DD-r2SCANH gives AlSiP (#31) a theoretical band gap of 1.69 eV.

r2SCAN+rVV10 predicts that Li₅MgVNiAs₄ (#23) has a theoretical band gap of 0.20 eV.

r2SCAN meta-GGA gives CuInS₂ (copper indium disulfide) (#10) a theoretical band gap of 0.30 eV. When CuInS2 (chalcopyrite, I-42d) is measured, the band gap is 1.55 eV (direct).

r2SCAN+D4 predicts that mitrofanovite Pt₃Te₄ has a theoretical band gap of 0.00 eV. In the lab, it shows a band gap of 0 eV (trigonal layered mitrofanovite, metallic, no gap).

HSE06 hybrid DFT gives RuOs₃Al₁₂ (#187) a theoretical band gap of 0.00 eV.

evGW0 predicts that BiCd₂BF₄ (#82) has a theoretical band gap of 2.01 eV.

DD-RSH-CAM with spin-orbit coupling predicts that Ti3SeS5 (Pmn21) has a theoretical band gap of 0.52 eV.

G0W0 with spin-orbit coupling gives Sr₈Be₂GeSi₅O₁₆(BO₃)₄ (#3) a theoretical band gap of 7.57 eV.

HSE06 hybrid DFT predicts that Na₃Au₅S₄ (#37) has a theoretical band gap of 3.05 eV.

HSEsol predicts that Li₂CuSb (#216) has a theoretical band gap of 0.95 eV.

HSE06 hybrid DFT predicts that GaAl₂BO₆ (#33) has a theoretical band gap of 6.38 eV.

r2SCAN meta-GGA gives Y8ZnHf7N16 (R-3m) a theoretical band gap of 0.00 eV.